DFT results

MgZn3S4 (space group P-43m) by r²SCAN => mass per unit volume 3.56 g/cm3, energy relative to competing phases 19 meV per atom, cohesion energy 3.38 eV atom⁻¹
Li4ZnSeS2 (space group I-4m2, no. 119) by r²SCAN => enthalpy of formation -1.27 eV atom⁻¹
ThCl3 (space group P63/m, no. 176), nonmagnetic calculation by r²SCAN => calculated bandgap energy 0.00 eV
Rb4Zr3Se14 (space group C2/c, no. 15) by r²SCAN+rVV10 => volume per atom 31.0 Å^3/atom; vs lab value: volume = 29.84 Å³/atom (153 K, diffraction)
HgPb5Bi2 (space group I4/mmm, no. 139) by PBEsol, Reuss's bound at 300 K => bulk modulus in the Reuss approximation at 300 K calculated with the PBEsol functional 43.9 GPa
KCaCeSbO6 (space group R3, no. 146) by r²SCAN+rVV10 => net magnetization 0.00 μB per atom
ordered CuAlSe1.5S0.5 (space group C2, no. 5) by r²SCAN => enthalpy of formation -0.80 eV atom⁻¹
YCdSn (space group P4/nmm, no. 129) by r²SCAN => mass per unit volume 6.99 g/cm3, cohesion energy 3.35 eV atom⁻¹, electronic density of states at the Fermi level N(EF) 0.457 per eV per atom